First-principles data

Task: estimate the PET-OMAD-S (machine-learned potential) result for CoInO3 [P4mm, No. 99] (at 6 gigapascals).
Answer: atomic volume 10.2 A^3/atom

Experimentally, MnPt3 (Pm-3m) has a volume of 14.83 Å³/atom (diffraction).
Q: What does GGA-PBEsol give for L12 MnPt3?
A: The atomic volume is 14.5 A^3/atom.

Q: What does SevenNet-l3i5 (machine-learned potential) give for AuInO4Sn [Pmc21, No. 26]?
A: The atomic volume is 13.9 A^3/atom.

Task: estimate the r²SCAN result for Ge3Si [R3m, No. 160] ((11-20) biaxial strain, ε = +2.4%).
Answer: atomic volume 23.0 A^3/atom

Q: What does PET-MAD-S 1.6 (machine-learned potential) give for BiHSr2 [P4/mmm, No. 123]?
A: The atomic volume is 31.3 A^3/atom.

In the lab, SnTe (Fm-3m) shows a volume of 31.11 Å³/atom (diffraction).
Q: What does CHGNet 0.3.0 (machine-learned potential) give for rock salt SnTe [Fm-3m, No. 225]?
A: The atomic volume is 33.0 A^3/atom.

Task: estimate the GGA-PBEsol result for Ag2AuCuIn12 [Pmm2, No. 25] ((100) biaxial strain, ε = -1.6%).
Answer: atomic volume 23.4 A^3/atom

Q: What does GGA-PBE give for Sr2ZrSnO6 [Amm2]?
A: The atomic volume is 14.2 A^3/atom.